Within DFT-PBEsol, the scandium gallium aluminum nitride ScGaAlN3 (P3m1) is found to have an elastic Debye temperature of 807.1 K.
Within PET-MAD-S 1.6 (machine-learned potential), TiAgAl2 intermetallic (P-6m2) is found to have a volume of 16.3 Å³ per atom.
Within DFT-PBEsol, K4Br3Cl (Pm-3m) is found to have a hole mass (harmonic mean over directions) of 1.314 m_e, a shear modulus (Hill average) of 8.55 GPa, a Young's modulus (Hill average) of 21.80 GPa, a highest zone-centre vibration of the computed cell of 132.5 cm⁻¹, an energy of mixing from KCl and KBr in the Fm-3m structure of 6.547 meV/atom and a Poisson's ratio (Hill average) of 0.275.
Within DFT-r2SCAN, the zirconium hafnium carbide ZrHfC2 (P4/mmm) (keeping the ZrTaC2 lattice) is found to have a resistivity times mean free path, ρλ (in the basal plane) of 31.47 10⁻¹⁶ Ω m², a resistivity times mean free path, ρλ (along c) of 30.77 10⁻¹⁶ Ω m², a Poisson's ratio (Hill average) of 0.220, a longitudinal speed of sound in a polycrystal of 7.577 km/s, a transverse speed of sound in a polycrystal of 4.542 km/s and an elastic Debye temperature of 653.9 K.
Within DFT (LDA), half-Heusler MgCuSn (remark: without LO-TO splitting) is found to have a highest zone-center phonon of 238 cm⁻¹.
Measurements on unstrained BAs (F-43m) find a volume of 13.63 Å³/atom (diffraction). Within PBE+D4, zinc blende BAs ((001) plane strained biaxially by +3%) is found to have a volume of 14.1 Å³ per atom.
In experiments on Cs2GeCl6 (Fm-3m), the volume is 29.56 Å³/atom (diffraction). Cs2GeCl6 (Fm-3m) was studied in DFT-PBEsol, where its volume equals 29.6 Å³ per atom.
When TiRu (Pm-3m) is measured, the volume is 14.47 Å³/atom (diffraction). Within DFT-PBEsol, CsCl-type TiRu is found to have a volume of 14.1 Å³ per atom.
Within DFT-PBE, B3 BeS is found to have a computed smallest direct gap of 5.613 eV.
Measurements on SrSi2 (I41/amd) find a volume of 22.63 Å³/atom (diffraction). Within DFT-r2SCAN, β-SrSi2 is found to have a volume of 22.8 Å³ per atom.
In experiments on InAs (F-43m), the Poisson's ratio is 0.3, the microindentation hardness is 380 kgf/mm², the longitudinal speed of sound is 4.35 km/s, the transverse speed of sound is 2.35 km/s and the Debye temperature is 250 K. wurtzite InAs (P63mc) was studied in DFT-PBEsol, where its elastic constant C44 equals 21.19 GPa, its Poisson's ratio (Hill average) equals 0.299, its Vickers hardness (empirical estimate) equals 3.882 GPa, its longitudinal speed of sound in a polycrystal equals 4.010 km/s, its transverse speed of sound in a polycrystal equals 2.146 km/s and its elastic Debye temperature equals 234.4 K.
TaAlRu2 intermetallic (P4/mmm) was studied in DFT-PBEsol, where its volume equals 14.4 Å³ per atom.
Within DFT (LDA), the cadmium mercury sulfide Cd3HgS4 (P-43m) is found to have a volume of 24.1 Å³ per atom.
Within HSE03, half-Heusler TiNiGe (F-43m) is found to have a computed smallest direct gap of 1.677 eV.
wurtzite ZnO (P6_3mc) (+1% strain applied along the [0001] axis) was studied in LDA+U (remark: doubtful), where its uniaxial stress, positive in tension equals 1.668 GPa.
Within HSEsol, Be2TeSe (P-4m2) (remark: doubtful: it includes the strain energy of another functional's geometry) is found to have an energy of mixing from BeTe and BeSe in the F-43m structure of 40.15 meV/atom.
Within DFT (LDA), Ga3PSb2 (Imm2) is found to have a formation energy of -0.19 eV per atom.
HfPtSi (F-43m) was studied in DFT-PBEsol, where its hole mass (harmonic mean over directions) equals 0.437 m_e, its shear modulus (Hill average) equals 71.38 GPa, its Young's modulus (Hill average) equals 188.8 GPa, its elastic constant C11 equals 248.4 GPa and its elastic constant C12 equals 141.5 GPa.
purple plague (AuAl2) (Fm-3m) (under 5 GPa pressure) was studied in RPBE, where its density of states within about 0.2 eV of the Fermi level equals 0.297 states/eV per atom, its mean Fermi velocity equals 10.92 10⁵ m/s, its Drude plasma energy (mean over directions) equals 7.698 eV and its resistivity times mean free path, ρλ (mean over directions) equals 9.902 10⁻¹⁶ Ω m².
When SnS2 (P-3m1) is measured, the band gap is 2.1 eV (n-type). 2H-SnS2 (P-3m1) was studied in GW (G0W0@PBE) (remark: doubtful: the step to a band edge, which was taken from another method's bands, may not hold here), where its computed band gap equals 1.94 eV.
Experimentally, unstrained KBr (Fm-3m) has an electron mass of 0.7 m_e (polaron, cyclotron resonance). Within PBE+SOC, the potassium bromide KBr (Fm-3m) (keeping the RbBr lattice) is found to have an electron effective mass of 0.40 electron masses.
Experiment gives GeO2 (P42/mnm) a band gap of 4.68 eV (rutile, 10 K, optical absorption). rutile GeO2 (P4_2/mnm) was studied in GLLB-SC, where its computed band gap equals 3.44 eV.
cubic perovskite LiBaF3 (under 2 GPa pressure) was studied in PET-OMat-S (machine-learned potential), where its mean lattice thermal conductivity at 300 K equals 2.765 W/(m K) and its mean lattice thermal conductivity at 300 K with a single isotope of each element equals 2.779 W/(m K).
NaSbF6 (Fm-3m) (-1.5% uniaxial strain along [111]) was studied in DFT-r2SCAN, where its energy relative to the unstrained cell equals 0.127 meV/atom.
CrB-type NbB was studied in DFT-PBE, where its lowest optical phonon at the zone centre (negative if imaginary) equals 220.0 cm⁻¹.
YPt2Sn intermetallic (Fm-3m) was studied in DFT-PBEsol, where its volume equals 19.0 Å³ per atom.
Within DFT-r2SCAN, L21 YAu2In is found to have a density of states within about 0.2 eV of the Fermi level of 0.390 states/eV per atom and a mean Fermi velocity of 8.815 10⁵ m/s.
Within DFT-PBEsol, the sodium nitride NaN3 (R-3m) (under 5 GPa pressure) is found to have a hole mass (harmonic mean over directions) of 1.908 m_e.
As measured, unstrained LaS (Fm-3m) has a volume of 24.24 Å³/atom (diffraction). Within DFT-PBE, B1 LaS ((001) plane strained biaxially by -1.6%) is found to have a volume of 24.7 Å³ per atom.
Within DFT-PBEsol, the beryllium zinc sulfide BeZnS2 (P-4m2) is found to have a computed band gap of 2.94 eV.
Measurements on ZnTe (cubic, F-43m) at ambient pressure find a band gap of 2.25 eV (300 K). Within revPBE, cubic ZnTe (under 3 GPa pressure) is found to have a computed band gap of 1.73 eV.
TaNbMo intermetallic (P3m1) was studied in DFT-PBEsol, where its resistivity times mean free path, ρλ (in the basal plane) equals 5.757 10⁻¹⁶ Ω m², its resistivity times mean free path, ρλ (along c) equals 5.732 10⁻¹⁶ Ω m², its Poisson's ratio (Hill average) equals 0.365, its longitudinal speed of sound in a polycrystal equals 4.987 km/s, its transverse speed of sound in a polycrystal equals 2.300 km/s and its elastic Debye temperature equals 301.7 K.